Computed values

| compound | space group | method | remark | formation energy from the elements [eV atom⁻¹] | experiment |
|---|---|---|---|---|---|
| Tl2SnF6 | P-3m1 | r2SCAN meta-GGA | doubtful: it includes the strain energy of another functional's geometry | -2.45 | - |
| alpha-quartz GeO2 | P3221 | RPBE | doubtful: it includes the strain energy of another functional's geometry | -1.41 | formation enthalpy = -550 kJ/mol, or -1.9 eV/atom (298 K, thermochemical tables) |